Simulation summary

Crystal, Space group, Case, Method, Remark, Result, lab value
GaBAs2, Pna21, (320) surface, DFT (r2SCAN), -, surface energy 0.8 J/m2, -
orthorhombic lanthanum tantalate (LaTaO4), #61, -, r²SCANh, -, volume 14 Å³/atom, volume = 13.66 Å³/atom (diffraction)
tetragonal GaTi2GeTe2, #115, -, DFT (r2SCAN), -, density 7.02 g/cm³; energy above competing phases 85 meV/atom; cohesive energy 4.03 eV/atom; states at Fermi level 0.27 per eV per atom, -
AgVMoTeO8, P2/c, -, DFT (r2SCAN), -, volume 14 Å³/atom, -
monoclinic SrFe7Sc15InS32, #8, -, DFT (r2SCAN), -, net moment 0.1 μB/atom, -
LiCd12Zn3HTe15, R3m, (10-11) surface, DFT (r2SCAN), perhaps lowered by a distortion, surface energy 0.2 J/m2, -
rhombohedral tellurium trioxide (TeO3), #167, -, "r²SCAN for the defects, against the other code's G0W0 band edges", -, p-type doping limit above G0W0's valence-band top 1.33 eV; n-type doping limit below G0W0's conduction-band bottom -1.92 eV, -
tetragonal Y3GeTe2, #139, (001) surface, DFT (r2SCAN), -, work function 3.1 eV, -
monoclinic KS9, #5, -, r²SCAN+rVV10, -, density 2.06 g/cm³; energy above competing phases 44 meV/atom; cohesive energy 3.07 eV/atom, -
trigonal Ti3B4O6N4, #149, (11-23) surface, DFT (r2SCAN), -, surface energy 1.4 J/m2, -
Ba2IrO4, C2/c, (010) surface, DFT (r2SCAN), -, work function 2.4 eV, -
monoclinic GeWO4, #12, "(20-1) surface, against: TiO2", "band alignment (HSE06, as a correction to r²SCAN+rVV10)", -, barrier for electrons from rutile TiO2 by HSE06 1.37 eV; barrier for holes from rutile TiO2 by HSE06 -3.68 eV; limiting barrier from rutile TiO2 by HSE06 -3.68 eV, -
trigonal Hf4C3O2, #164, -, DFT (r2SCAN), -, density 10.92 g/cm³; energy above competing phases 137 meV/atom; cohesive energy 7.85 eV/atom; states at Fermi level 0.08 per eV per atom, -
hexagonal ErCd2, #191, -, DFT (r2SCAN), -, volume 24 Å³/atom, -
Ba2PbTiO6, Fm-3m, -, hybrid DFT (HSE06), -, calculated least direct gap 3.00 eV, -
monoclinic CaP2O6N2H6, #14, -, r²SCAN+rVV10, -, density 2.38 g/cm³; energy above competing phases 4 meV/atom; cohesive energy 4.62 eV/atom, -
orthorhombic CuAsTe, #62, (100) surface, DFT (r2SCAN), -, work function 4.4 eV, -
hexagonal Cd3BeTe4, #186, -, r²SCAN+rVV10, -, density 5.71 g/cm³; energy above competing phases 22 meV/atom; cohesive energy 2.72 eV/atom, -
BaNd2Ir2H12Te, P-3m1, -, DFT (r2SCAN), -, energy of formation -0.7 eV/atom, -
cubic MgRh3Be, #221, (221) surface, r²SCAN+rVV10, -, surface energy 1.2 J/m2, -
triclinic Y7TcSi8O28, #1, -, DFT (r2SCAN), -, energy of formation -3.3 eV/atom, -
tetragonal Ti6NiPd, #99, -, DFT (r2SCAN), -, volume 16 Å³/atom, -
triclinic Cs8TaMo3O16, #2, -, r²SCAN+U, the magnetic order is undecided, net moment 0.0 μB/atom, -
monoclinic NaAcMnWO6, #7, -, DFT (r2SCAN), -, volume 13 Å³/atom, -
BSe, R-3m, interstitial H, "r²SCAN+rVV10, against HSE06's band edges", relaxed again to a c axis 13% shorter than its try's, "defect's donor level, below the conduction-band bottom 1.46 eV; defect's acceptor level, above the valence-band top 1.19 eV; defect's deepest level, from the nearer band edge 1.19 eV; formation energy of interstitial H⁺ at the valence-band top 1.67 eV", -
Cs2AgBr3, Pnma, -, r²SCAN+rVV10, -, volume 38 Å³/atom, -
tetragonal RbYTe4, #125, (112) surface, r²SCAN+rVV10, may be polar, surface energy 0.5 J/m2, -
monoclinic Zr2CO, #15, -, DFT (r2SCAN), -, energy of formation -2.0 eV/atom, -
monoclinic Pd3B, #12, -, DFT (r2SCAN), -, bulk modulus 160 GPa, -
monoclinic La2CeYTi2O10, #6, -, DFT (r2SCAN), the magnetic order is undecided, largest atomic moment 0.90 μB; magnetisation 0.00 T, -
Gd2IrTe, Cmcm, -, r²SCAN+rVV10, -, shear modulus 33 GPa; Young's modulus 85 GPa, -
Mn11ScGe11BO36, P1, -, hybrid DFT (HSE06), -, density 4.80 g/cm³; energy above competing phases 20 meV/atom, -